DFT results

Ge3Si3N8 (space group Pm), +0.75% biaxial strain parallel to (100) | PBEsol | volume 11.5 Å³ per atom
SnSiC2 (space group P3m1), P3m1-ordered, unlike-pair fraction 12% | PBEsol | volume 13.1 Å³ per atom
WNb3Si4 (space group Pm) | PBE | volume 15.3 Å³ per atom
TaMnC (space group I-4m2) | PBEsol (remark: not the ground state) | volume 11.9 Å³ per atom
In6PAs2Sb3 (space group Pm) | PET-MAD-S 1.6 (machine-learned potential) | volume 31.0 Å³ per atom
Pt3PdGeSi3 (space group Pm), -1.5% biaxial strain parallel to (100) | PBE | volume 15.5 Å³ per atom
scandium gallium aluminum oxide ScGa2AlO6 (space group Cm) | PBE | volume 10.8 Å³ per atom
layered perovskite Sr2MoO4 (space group I4/mmm) | PET-OMat-S (machine-learned potential) | volume 14.9 Å³ per atom
w-aluminium nitride, -0.8% biaxial strain parallel to (0001) | AM05 | volume 10.4 Å³ per atom; vs measured: unstrained AlN (P63mc): volume = 10.43 Å³/atom (diffraction)
MgZn3O4 (space group P3m1), +1.2% biaxial strain in the (0001) plane | PBEsol | volume 12.0 Å³ per atom
rhombohedral BaTiO3 (space group R3m) | rigid-ion Morse (force field) (remark: doubtful) | volume 12.8 Å³ per atom; vs measured: volume = 12.84 Å³/atom (diffraction)
cobalt zirconium tungsten oxide Co2ZrWO8 (space group Amm2) | PET-OMat-S (machine-learned potential) (remark: not the ground state) | volume 13.7 Å³ per atom